SnSSe (P-3m1) by PBE+D3(BJ) -> compression modulus 35 GPa
CsCl-type AgLi (No. 221) by PBE -> compression modulus 43 GPa
AlGaIn2Se6 (P-6m2, no. 187) by PBEsol+D3 -> compression modulus 67 GPa
trigonal MoN$_2$Ti (No. 156) by SevenNet-l3i5 (machine-learned potential) -> compression modulus 235 GPa
trigonal BiI$_3$ (No. 162) by PET-OMAD-S+D3(BJ) (machine-learned potential) -> compression modulus 17 GPa; vs measured: BiI3 (trigonal layered R-3): bulk modulus = 14 GPa (synchrotron XRD in diamond anvil cell)
hexagonal CsF$_6$Mg$_2$Rb (No. 187) by PET-MAD-S 1.6+D3(BJ) (machine-learned potential) -> compression modulus 33 GPa
rhombohedral BCNbV (No. 160) by PET-OMAD-S (machine-learned potential) -> compression modulus 258 GPa
monoclinic O$_8$SiSn$_3$ (No. 3) by PBEsol -> compression modulus 208 GPa
Mg4SSeTe2 (I4/mmm, no. 139) by PET-OMAD-S (machine-learned potential) -> compression modulus 55 GPa
Na2NiVO4 (C2/m) by SevenNet-0 (machine-learned potential) -> compression modulus 102 GPa
trigonal CoFePt (No. 156) by EAM (force field) -> compression modulus 177 GPa
Y6InAlN8 (C2/m) by PET-MAD-S 1.6 (machine-learned potential) -> compression modulus 159 GPa
rhombohedral AlO$_3$Sc (No. 161) by PBE -> compression modulus 178 GPa; vs measured: AlO3Sc (orthorhombic perovskite, Pnma): bulk modulus = 218 GPa (298 K)
rhombohedral CdCu$_2$O$_5$Zn$_2$ (No. 160) by MACE-MPA-0 (machine-learned potential) -> compression modulus 113 GPa
perovskite O$_3$SrV by PET-OMat-S (machine-learned potential) -> compression modulus 163 GPa
rhombohedral AlInSb$_2$ (No. 160) by LDA -> compression modulus 51 GPa
monoclinic AgCoCu$_2$ (No. 3) by MACE-MPA-0 (machine-learned potential) -> compression modulus 130 GPa
tetragonal Ca$_2$In$_2$O$_5$ (No. 139) by SevenNet-l3i5 (machine-learned potential) -> compression modulus 79 GPa
cubic BaO$_6$SrZr$_2$ (No. 225) by rigid-ion Morse (force field) -> compression modulus 181 GPa
YNi2Si2 (I4/mmm) by PBE -> compression modulus 136 GPa
KYHf2O6 (Fm-3m) by MACE-MPA-0 (machine-learned potential) -> compression modulus 164 GPa
orthorhombic Al$_3$Cu (No. 65) by PBEsol -> compression modulus 109 GPa
cubic Pt (No. 225) by optB86b-vdW -> compression modulus 268 GPa; vs measured: bulk modulus = 276.4 GPa (300 K, Vinet fit, shock compression)
Ta2NbW3 (Cmmm) by PET-OMAD-S (machine-learned potential) -> compression modulus 227 GPa
cubic Cs$_2$I$_6$Zr (No. 225) by MACE-MPA-0 (machine-learned potential) -> compression modulus 6 GPa
cubic AuScZn$_2$ (No. 225) by vdW-DF-cx -> compression modulus 114 GPa
tetragonal NbO$_6$Sr$_2$Ti (No. 123) by PBEsol -> compression modulus 186 GPa
hexagonal GaN, at 10 GPa by GFN1-xTB (tight binding) -> compression modulus 142 GPa; vs measured: GaN (wurtzite, P63mc) at ambient pressure: bulk modulus = 210 GPa (300 K, adiabatic, from the measured elastic constants)
CdO (P63/mmc) by PET-OMAD-S (machine-learned potential) -> compression modulus 133 GPa; vs measured: CdO (Fm-3m): bulk modulus = 150 GPa (powder, high-pressure X-ray diffraction)
tetragonal N$_5$Nb$_4$Ta (No. 139) by MACE-MPA-0 (machine-learned potential) -> compression modulus 308 GPa
tetragonal As$_3$Ga$_2$In (No. 119) by PET-OMat-S (machine-learned potential) -> compression modulus 55 GPa
cubic NbW (No. 221) by PET-OMat-S (machine-learned potential) -> compression modulus 227 GPa